DFT results

Q: What does PBE give for tetragonal Al4RhLaSi2 (P4/mmm, no. 123)?
A: The volume is 18.3 Å³ per atom.

Q: What does r2SCAN give for triclinic Ga5Os3Y4 (P-1, no. 2)?
A: The volume is 18.3 Å³ per atom.

Q: What does r2SCAN give for trigonal Co2K3F9 (P-3m1, no. 164)?
A: The volume is 14.3 Å³ per atom.

Task: estimate the r2SCAN result for Ti2GaN (P63/mmc).
Answer: volume 12.9 Å³ per atom

Q: What does PBE give for triclinic Gd3S5 (P1, no. 1)?
A: The volume is 22.4 Å³ per atom.

Q: What does PBE give for tetragonal Al2ReMo (P4mm, no. 99)?
A: The volume is 14.9 Å³ per atom.

Measurements on Si3N4 (P31c) find a volume of 10.49 Å³/atom (diffraction).
Q: What does r2SCAN give for alpha-Si3N4?
A: The volume is 10.4 Å³ per atom.

Q: What does r2SCAN+rVV10 give for tetragonal Bi2ZnSr (I4/mmm, no. 139)?
A: The volume is 29.3 Å³ per atom.

Task: estimate the r2SCAN+rVV10 result for VBrCl (Pc).
Answer: volume 22.7 Å³ per atom

As measured, FeO2 (P1) has a volume of 14.21 Å³/atom (diffraction).
Task: estimate the r2SCAN result for triclinic FeO2 (P-1, no. 2).
Answer: volume 8.8 Å³ per atom

Experimentally, Ag2Te (P21/c) has a volume of 22.58 Å³/atom (295 K, diffraction).
Task: estimate the PBE result for monoclinic Ag2Te (P21/c, no. 14).
Answer: volume 26.1 Å³ per atom

As measured, HgTe (F-43m) has a volume of 33.50 Å³/atom (diffraction).
Task: estimate the r2SCAN result for HgTe (P-1).
Answer: volume 33.4 Å³ per atom

When Al5C3N (P63mc) is measured, the volume is 11.22 Å³/atom (diffraction).
Q: What does PBE give for hexagonal Al5C3N (P63/mmc, no. 194)?
A: The volume is 11.3 Å³ per atom.

Task: estimate the HSE06 result for LiBa2AgP2 (P-6m2).
Answer: volume 25.8 Å³ per atom

Measurements on Zn3TeO6 (C2/c) find a volume of 11.32 Å³/atom (293 K, diffraction).
Q: What does PBE give for Zn3TeO6 (R-3)?
A: The volume is 11.8 Å³ per atom.

Task: estimate the r2SCAN+rVV10 result for CsAu4Sb2 (Cmmm).
Answer: volume 26.8 Å³ per atom